Calculated properties

Crystal, Space group, System, Theory, Remark, Result, expt.
orthorhombic Ba2CaNb3O9, "Cmmm, no. 65", uniaxially strained by +1% along [100], DFT-PBEsol, -, "density of states within about 0.4 eV of the Fermi level 0.238 states/eV per atom; energy relative to the unstrained cell 0.853 meV/atom; uniaxial stress, positive in tension 2.075 GPa", -
AlBSb2, -, ultrathin sheet, PBE+D3, without LO-TO splitting, top optical phonon 659 cm⁻¹, -
orthorhombic LiHfZr2, "Pmm2, no. 25", 3 GPa, DFT-PBEsol, -, calculated band gap 0.0 eV, -
hexagonal TaPbSe2, "P-6m2, no. 187", -, DFT (LDA), -, lattice constant a 3.397 Å; lattice constant c 9.290 Å; density 9.766 g/cm³; mean distance to the nearest neighbour 2.672 Å; shortest distance from Ta to its first shell of neighbours 2.566 Å; longest distance from Ta to its first shell of neighbours 2.566 Å, "a = 3.44, c = 9.35 Å (diffraction)"
monoclinic TaNb3O8, "C2/m, no. 12", uniaxially strained by -1% along [100], DFT-PBE, -, lattice constant a 9.837 Å; lattice constant b 5.840 Å; lattice constant c 4.995 Å; density 6.801 g/cm³; mean distance to the nearest neighbour 2.026 Å; shortest distance from O to its first shell of neighbours 2.015 Å, -
GeTe, -, "sheet, +1.5% biaxial strain in its plane", DFT-PBEsol, -, mean distance to the nearest neighbour 2.696 Å; height between the outermost atoms 2.991 Å; shortest distance from Ge to its first shell of neighbours 2.696 Å; longest distance from Ge to its first shell of neighbours 3.198 Å, -
K2NaAlF6, Fm-3m, -2% biaxial strain in the (111) plane, DFT (r2SCAN), -, volume 13 Å³ per atom, unstrained K2NaAlF6 (Fm-3m): volume 13.36 Å³/atom (diffraction)
high quartz (SiO2), -, "(10-10) in-plane biaxial strain of +2%, no out-of-plane cell relaxation", DFT (LDA), -, "energy relative to the unstrained cell 9.821 meV/atom; mean in-plane stress, positive in tension 5.685 GPa", -
BaSrHfTiO6, F-43m, -, hybrid DFT (HSE06), -, calculated band gap 4.0 eV, -
hexagonal NaLiS2, "P6_3/mmc, no. 194", (0001)-plane biaxial strain: -1.5%, PET-OMAD-S (machine-learned potential), -, "energy relative to the unstrained cell 2.023 meV/atom; mean in-plane stress, positive in tension -1.165 GPa", -
Ga4AsPN2, P-42m, -, DFT-PBEsol, -, density 5.396 g/cm³; mean distance to the nearest neighbour 2.117 Å; lattice constant a 5.034 Å; lattice constant c 5.014 Å; mean distance from the Ga site to its 4 nearest neighbours 2.186 Å, -
rhombohedral In2GaAlP4, "R3m, no. 160", 3 GPa, GW (G₀W₀@PBE), -, calculated smallest direct gap 1.804 eV, -
trigonal NbSiC2, "P3m1, no. 156", "P3m1 chemical order, 12% hetero-pairs", PET-OMAD-S (machine-learned potential), -, energy relative to the P63mc order -117.6 meV/atom, -
Mg4SnN4, P-43m, -, revPBE, -, hole mass (harmonic mean over directions) 2.411 m_e, -
Pd2MgNiO4, C2/m, -, DFT-PBE, -, density of states within about 0.2 eV of the Fermi level 0.324 states/eV per atom; spin polarisation near the Fermi level 18.44 %; largest spin moment on one atom 0.103 μB, -
tetragonal InGa2P2Sb, "I-4m2, no. 119", lattice parameters set to InGa2As2Sb values, DFT-PBEsol, -, mean distance to the nearest neighbour 2.533 Å; mean distance from the P site to its 4 nearest neighbours 2.544 Å, -